compound & space group & system & theory & remark & result & experiment \\
\hline
Ga5P4As & Imm2 & (100) surface, 7.9 Å film & PW91 & - & ionization energy 5.3 eV & - \\
ordered Mg0.25Zn0.75O & P3m1 & selenium-on-oxygen substitution (Se_O) (site 4 of 4), 1 of 16 replaced & MACE-MPA-0 (machine-learned potential) & - & substitution energy 3.5 eV & - \\
Sc3In2N5 & I4/mmm & (110) surface, 4.5 Å film & DFT (PBEsol) & - & mean distance to the nearest neighbour 2.168 Å; distance between the film's outermost nuclei 2.383 Å; shortest distance between two atoms 2.091 Å & - \\
ScAl5N6 & C2/m & C substituting for N (site 2 of 2), 1 in 18 & PET-OMat-S (machine-learned potential) & - & substitution energy 3.8 eV & - \\
HfCo2Si2 & I4/mmm & - & DFT (PBEsol) & - & formation energy -0.8 eV/atom & - \\
MoTiS2Te2 & P-6m2 & bismuth-on-molybdenum substitution (Bi_Mo), doped with 25% bismuth & DFT (PBE) & - & density of states within about 0.4 eV of the Fermi level 0.603 states/eV per atom & - \\
AlAgCoTi & P4mm & hafnium-on-titanium substitution (Hf_Ti), -3.6% (001) epitaxial strain, dopant fraction 1/8 & PET-OMat-S (machine-learned potential) & - & substitution energy 0.3 eV & - \\
KNaHCl & I-4m2 & - & DFT (PBEsol) & - & computed band gap 3.6 eV & - \\
WSTe & P-6m2 & I substituting for Te, 1 in 8 & PBE+D3(BJ) & doubtful & substitution energy 0.6 eV & - \\
TaSe2 & - & neutral tantalum vacancy defect (v_Ta) in a sheet, in the selenium-rich limit, using a cell of 36 atoms & MACE-MPA-0 (machine-learned potential) & - & formation energy 1.1 eV & - \\
NbTa2TiC4 & R3m & neutral niobium antisite on the tantalum site (Nb_Ta) (site 2 of 2), 32-atom supercell, referenced to the pure elements & r2SCAN meta-GGA & - & formation energy 0.1 eV & - \\
ordered In0.5Al0.5As0.5Sb0.5 & P2221 & (110)-oriented surface, 8.8 Å thick & DFT (PBE) & - & surface energy 0.4 J/m2 & - \\
cubic ReO3 & Pm-3m & Ta substituting for Re, 1 in 8 & r2SCAN+SOC & doubtful: it includes the strain energy of another functional's geometry & substitution energy -3.7 eV & - \\
half-Heusler SnAuSc & - & - & DFT (PBEsol) & - & shear modulus (Hill average) 49.82 GPa; Young's modulus (Hill average) 128.5 GPa; elastic constant C11 150.7 GPa; elastic constant C12 77.15 GPa; elastic constant C44 61.04 GPa; Poisson's ratio (Hill average) 0.289 & - \\
Cu3InO2 & P2 & (100)-oriented surface, 4.6 Å thick & PBE+U & - & ionization energy 4.5 eV & - \\
In2GaAlSb4 & P3m1 & - & r2SCAN meta-GGA & doubtful: it includes the strain energy of another functional's geometry & formation energy -0.2 eV/atom & - \\
calcite-type FeBO3 & - & zinc-on-iron substitution (Zn_Fe), 1 of 8 replaced & PBEsol+U & - & net spin moment of the cell 3.999 μB; largest spin moment on one atom 4.268 μB & - \\
Si5C3 & P-43m & - & DFT (PBEsol) & - & bulk modulus 165 GPa & - \\
In2AsP & P3m1 & (11-20) surface, 4.2 Å film & PBE0@PBE & - & electron affinity 2.9 eV & - \\
GeP & C2/m & sheet, 2 layers & PBE+D3 & - & hole mass (harmonic mean over directions) 0.375 m_e & - \\
2H-Si0.5Ge0.5 & - & - & DFT (PBEsol) & - & volume 21 Å³/atom & - \\
LiTi3S6 & P-3m1 & Zr substituting for Ti (site 1 of 2), 1 in 12 & PBE+D3(BJ) & - & substitution energy -0.4 eV & - \\
Ga2In3AlAs6 & P1 & - & LAK & doubtful: it includes the strain energy of another functional's geometry & formation energy -0.5 eV/atom & - \\
HgZnSSe & P3m1 & Ga substituting for Zn, 1 in 9 & PBE+D3(BJ) & - & computed gap between filled and empty levels 0.000 eV & - \\
CdPbSSe & P3m1 & thallium-on-cadmium substitution (Tl_Cd), 1 of 9 replaced & DFT-LDA & - & computed widest gap near the Fermi level 0.342 eV; computed gap between filled and empty levels 0.000 eV & - \\
ZrTi2CN2 & I4mm & (110)-oriented surface, 4.4 Å thick & DFT (PBEsol) & - & surface energy 1.7 J/m2 & - \\
GeSi2N4 & I-42d & - & PET-MAD-S 1.6 (machine-learned potential) & - & volume 10 Å³/atom & - \\
FeVSb & F-43m & (110)-oriented surface, 10.1 Å thick & r2SCAN meta-GGA & doubtful & ionization energy 4.3 eV & - \\
WCr2P3 & P-6m2 & neutral P vacancy (next to 6 Cr), 24-atom cell & DFT (PBE) & - & density of states within about 0.4 eV of the Fermi level 0.756 states/eV per atom & - \\
1T-TaS2 & - & sheet, 1L nanosheet & r2SCAN meta-GGA & - & work function 5.1 eV & TaS2 (P-3m1): work function = 5.2 eV \\
InNb4C3 & P63/mmc & zirconium-on-niobium substitution (Zr_Nb) (6-fold site), doped with 12.5% zirconium & DFT (PBE) & - & density of states within about 0.4 eV of the Fermi level 0.258 states/eV per atom & - \\
rock-salt LiBr & Fm-3m & (001) surface, 10.8 Å film & revPBE+D3(BJ) & - & ionization energy 6.8 eV & - \\